Simulation summary

YbGaAl (P6_3mc) | BEEF-vdW | heat of formation: -0.44 eV/atom
RbInSi2S6 (P1) | r2SCAN+rVV10 | heat of formation: -0.98 eV/atom
La3ZnCl3 (Pm-3m) | r2SCAN+rVV10 | heat of formation: -1.77 eV/atom
Li5B2H2 (P-6m2) | r²SCAN | heat of formation: -0.23 eV/atom
Rb2H(OH) (Cm) | r2SCAN+rVV10 | heat of formation: -0.96 eV/atom
hexagonal lanthanum oxysulfide | HSE06 | heat of formation: -3.33 eV/atom; vs experimental value: formation enthalpy = -1724 kJ/mol (powder, average of compiled experimental values)
NaLa5Ti5O18 (R3) | r²SCAN | heat of formation: -3.53 eV/atom
Lu5Ir2 (C2/c) | r²SCAN | heat of formation: -0.75 eV/atom
SrPt2Zn2 (I4/mmm) | r²SCAN | heat of formation: -0.75 eV/atom
CdPO3 (P-31m) | vdW-DF3-opt2 | heat of formation: -1.66 eV/atom
NaLa(SO4)2·H2O (P3_121) | r²SCAN | heat of formation: -2.02 eV/atom
RuAsP (P2/m) | r2SCAN+rVV10 | heat of formation: -0.54 eV/atom